K2Ni3S4 (Fddd): theory against experiment

Volume
- calculated, DFT (r2SCAN): 20.83 Å³/atom
- calculated, CHGNet 0.3.0 (machine-learned potential): 21.27 Å³/atom
- calculated, r2SCAN+rVV10: 20.18 Å³/atom
- calculated, DFT-PBEsol: 20.08 Å³/atom
- calculated, DFT-PBE: 21.69 Å³/atom
- expt.: 20.80 Å³/atom (diffraction)